Simulation summary

A 2D sheet of Cu₂ZrS₃ was studied in HSE06, where its conduction band minimum below the vacuum level equals 4.4 eV.
Ga₃AlBAs₅ (No. 8) was studied in PBEsol, where its orientationally averaged effective hole mass (harmonic average) equals 0.131 mₑ, its G_H equals 49.17 GPa, its Young's modulus E in the Hill approximation equals 122.0 GPa, its VRH Poisson's ratio equals 0.241 and its estimated Vickers hardness (empirical correlation) equals 7.425 GPa.
A neutral molybdenum vacancy defect (site 1 of 2) in molybdenum mononitride (MoN) (No. 194) (32-site supercell) was studied in r2SCAN, where its mean outward displacement of first-shell atoms from the defect site equals 0.045 Å and its maximum host-atom displacement Δr_max equals 0.192 Å.
Within r2SCAN, the (100) surface of Ca5Ag (C2/m) (12.1 Å film) (remark: doubtful) is found to have a N(E) within ~0.2 eV of E_F of 1.133 states/eV per atom.
Within LDA, the (010) facet of Ga₃AlN₄ (No. 8) (4.7 Å thick layer) is found to have a calculated lowest direct band-gap energy E_dir of 1.416 eV. In the lab, Ga3AlN4 (alloy, P63mc) shows a band gap of 3.95 eV (film, 106 nm, 300 K, spectroscopic ellipsometry).
Within r2SCAN, a neutral palladium vacancy defect (site 1 of 5) in Pd₁₄InSb (No. 123) (32-site supercell) (remark: doubtful: the average over energy may be far from the value at the Fermi level itself, and can even change the other way) is found to have a N(E) within ~0.4 eV of E_F of 1.018 states/eV per atom.
Within PBEsol, a tin substitutional on aluminum (site 1 of 2) in Ba₂Al₃ (No. 2) (1-in-18 replacement) is found to have a N(E) within ~0.4 eV of E_F of 0.620 states/eV per atom.
Within PBEsol, the (100) facet of Cs₂AsF₅ (No. 107) (9.9 Å thick layer) is found to have a surface energy γ of 0.2 J/m².
The (001) facet of RhBi₂ (No. 14) (12.3 Å thick layer) was studied in mBEEF (remark: doubtful: it includes the strain energy of another functional's geometry), where its surface energy γ equals 0.7 J/m².
Within PBEsol, Nb₄MoGe₃ (No. 140) (remark: without LO-TO splitting) is found to have a highest-frequency Γ mode without LO–TO splitting of 309 cm-1.
Within r2SCAN+D3(BJ), an indium substitutional on cadmium (site 2 of 4) in CdZnSSe (No. 160) (1-in-12 replacement) is found to have a calculated largest energy gap near the Fermi level of 0.672 eV and a calculated electronic gap between occupied and empty levels of 0.000 eV. As measured, Cd0.5Zn0.5S0.5Se0.5 (wurtzite, P63mc) has a band gap of 2.45 eV (film, 300 K, optical transmission).
Within r2SCAN, CeTe2 (P4/nmm) is found to have a N(E) within ~0.4 eV of E_F of 1.071 states/eV per atom, a spin polarisation near the Fermi level of 86.17 % and a maximum local spin moment of 0.966 Bohr magnetons. In experiments on CeTe2 (P4/nmm), the ordered moment is 0.98 μB (for Ce, neutron powder diffraction).
Within rev-vdW-DF2, a sheet of CuP2BiSe6 (R-3) (1 layer) is found to have a cleavage energy of 0.3 J/m².
A silicon substitutional on aluminum in HfGaAl₂ (No. 139) (1-in-18 replacement) was studied in HSE12s, where its N(E) within ~0.4 eV of E_F equals 0.234 states/eV per atom.
RuCu₃Ni₅ (No. 44) was studied in MACE-MPA-0 (machine-learned potential), where its transverse wave speed c_T in a polycrystalline solid equals 2.802 km/s and its elastic Debye temperature θ_D equals 411.8 K.
Within SevenNet-l3i5+D3(BJ) (machine-learned potential), a sheet of Ag2HfCl6 (P-31m) (4 layers) is found to have a cleavage energy of 0.2 J/m².
Within r2SCAN+rVV10, the (110) facet of CaV₃O₈ (No. 12) (4.7 Å thick layer) is found to have a conduction band minimum below the vacuum level of 5.5 eV.
Within HSE06, the (010) facet of Ga₂PSb (No. 8) (6.1 Å thick layer) is found to have an ionisation energy of 5.4 eV.
Within PET-OMat-S (machine-learned potential), Mn₂Pd₃Ag₄Au₂ (No. 12) is found to have a volume per atom of 17 Å³/atom.
TaPtSi (No. 62) was studied in BLYP, where its N(E) within ~0.4 eV of E_F equals 0.519 states/eV per atom.
NiV2S4 (C2/m) was studied in vdW-DF2 (remark: doubtful: it includes the strain energy of another functional's geometry), where its heat of formation equals -0.7 eV per atom.
Within HSE06, neutral antisite gold on the zinc sublattice in Mg₂Sc₂Au₃Zn (No. 115) (pure-element reservoirs, 32-atom supercell) (remark: doubtful: it includes the strain energy of another functional's geometry) is found to have a formation enthalpy of -0.8 eV.
RbAgSiF₆ (No. 149) was studied in r2SCAN, where its calculated largest energy gap near the Fermi level equals 3.780 eV and its calculated electronic gap between occupied and empty levels equals 3.780 eV.
Within r2SCAN, a tin substitutional on aluminum in Ni₂AlO₄ (No. 141) (1-in-4 replacement) is found to have a N(E) within ~0.4 eV of E_F of 0.433 states/eV per atom, a spin polarisation near the Fermi level of 76.02 %, a total magnetization of the cell of 13 Bohr magnetons and a maximum local spin moment of 1.466 Bohr magnetons.
Within HSE06, neutral antisite germanium on the molybdenum sublattice (next to 2 V) in VMo₅Ge₂ (No. 115) (32-site supercell) is found to have a N(E) within ~0.4 eV of E_F of 0.423 states/eV per atom.
Within HSE06, the neutral indium self-interstitial in La₉In₃C₂ (No. 164) (pure-element reservoirs, 28-atom supercell) (remark: doubtful: it includes the strain energy of another functional's geometry) is found to have a formation enthalpy of 1.3 eV.
The (110) facet of MgPd₅Al₄ (No. 123) (4.3 Å thick layer) was studied in HSEsol, where its calculated band-gap energy equals 0.0 eV.
A sheet of InSbO3 was studied in sX-LDA, where its conduction band minimum below the vacuum level equals 2.3 eV.
Within SevenNet-l3i5 (machine-learned potential), LiBaBiI₃Cl₃ (No. 1) is found to have a G_H of 6.04 GPa, a Young's modulus E in the Hill approximation of 16.20 GPa, a frequency of the highest optical mode at Γ in the computed cell of 245.8 cm-1, a VRH Poisson's ratio of 0.340, a longitudinal wave velocity of the polycrystalline aggregate of 2.432 km/s and a transverse wave speed c_T in a polycrystalline solid of 1.198 km/s.
Y₂SnS (No. 141) was studied in r2SCAN, where its N(E) within ~0.4 eV of E_F equals 0.228 states/eV per atom, its G_H equals 42.46 GPa, its Young's modulus E in the Hill approximation equals 105.8 GPa, its c11 equals 162.1 GPa, its c12 equals 21.86 GPa and its c13 equals 20.81 GPa.
Within r2SCAN, the (100) facet of dittmarite-type KH₂NiPO₅ (11.0 Å thick layer) is found to have a conduction band minimum below the vacuum level of 3.3 eV.
Y3Ag2Ga (C2/m) was studied in PBEsol, where its elastic Debye temperature θ_D equals 253.5 K.